Simulation summary

Task: estimate the r²SCAN result for K2HgSiSe4 [I-42m].
Answer: hole mass (harmonic mean over directions) 1.142 m_e, shear modulus (Hill average) 12.36 GPa, Young's modulus (Hill average) 31.79 GPa, elastic constant C11 40.59 GPa and elastic constant C12 14.51 GPa

As measured, unstrained InAs (F-43m) has a volume of 27.79 Å³/atom (diffraction).
Q: What does r²SCAN give for wurtzite InAs [P6_3mc] (+3% uniaxial strain along [0001])?
A: The volume is 29 Å³/atom.